In3AlP2Sb2 in Pmm2, on the lattice of In3AlP2As2 by SOGGA => calculated smallest direct gap 0.425 eV
ZnSiN2 in No. 122, -1.2% biaxial strain parallel to (001) by BEEF-vdW => calculated smallest direct gap 3.477 eV
hafnium platinum sulfide (HfPtS4) in No. 164, -2% biaxial strain parallel to (0001) by SCAN => calculated smallest direct gap 1.686 eV
ordered Mg0.8Cd0.2S in No. 160, using the Mg4CdSe5 cell parameters by LDA => calculated smallest direct gap 1.631 eV
sodium aluminum telluride (NaAlTe2) in No. 122 by HSE06 => calculated smallest direct gap 3.135 eV
Na3ClF2 in No. 164 by HSE06 => calculated smallest direct gap 5.361 eV
yttrium molybdenum nitride (YMoN3) in No. 40, +0.75% biaxial strain parallel to (010) by MN15 => calculated smallest direct gap 4.002 eV
scandium aluminum nitride (ScAl2N3) in No. 44 by PBEsol => calculated smallest direct gap 2.496 eV
sodium strontium lanthanum selenide (NaSr2LaSe4) in No. 10 by M06-SX => calculated smallest direct gap 2.473 eV
Cu2Sc2Ba3O5S2 in No. 139, uniaxial strain ε = -0.75% along [001] by GW (G0W0@HSE06) => calculated smallest direct gap 3.274 eV; vs expt.: unstrained Cu2Sc2Ba3O5S2 (I4/mmm): band gap 3.27 eV (powder, diffuse reflectance)
lithium lanthanum oxide (LiLaO2) in No. 166 by DSH => calculated smallest direct gap 6.434 eV
ZnGePAs in No. 160, at a pressure of 2 GPa by HISS (remark: doubtful) => calculated smallest direct gap 0.240 eV
ordered In0.8Ga0.2As in No. 44, using the In4GaP5 cell parameters by vdW-DF3-opt2 (remark: doubtful: the gap is so narrow that the bands may be crossed or inverted) => calculated smallest direct gap 0.072 eV; vs expt.: In0.8Ga0.2As (alloy, zinc blende, F-43m): band gap 0.52 eV (film, 300 K, photoluminescence)
scandium silver selenide (ScAgSe2) in No. 160, uniaxial strain ε = +1.5% along [0001] by MS-B86bl => calculated smallest direct gap 1.704 eV
tin zirconium bromide (SnZrBr6) in No. 148 by AM05 => calculated smallest direct gap 1.842 eV
Sc2InAl3N6 in P3m1, on the lattice of Sc2GaAl3N6 by HSE06 => calculated smallest direct gap 3.255 eV
alpha-CaF2, uniaxial strain ε = +2% along [110] by TASK => calculated smallest direct gap 10.45 eV; vs expt.: unstrained CaF2 (Fm-3m): smallest direct gap 12.1 eV (far-UV reflectance)
calcium lanthanum oxide (Ca3La4O9) in No. 155 by r2SCAN => calculated smallest direct gap 3.789 eV
barium cadmium tantalum oxide (Ba3CdTa2O9) in No. 164 by evGW0@r2SCAN => calculated smallest direct gap 5.722 eV
SiCl4 in I-42m by HSE06+D3 => calculated smallest direct gap 7.491 eV
ordered In0.5Al0.5P0.5As0.5 in No. 25, using the InGaPAs cell parameters by M06-SX => calculated smallest direct gap 1.767 eV
potassium niobium oxide (KNbO3) in No. 38, strained +2.25% in shear between [001] and [100] by GW (G0W0@r2SCAN) => calculated smallest direct gap 4.571 eV
ordered InP0.4As0.4Sb0.2 in No. 8, uniaxial strain ε = +0.8% along [100] by HSE06 => calculated smallest direct gap 0.398 eV
Al2PSb in P3m1, -3% uniaxial strain along [11-20] by revPBE0 => calculated smallest direct gap 1.508 eV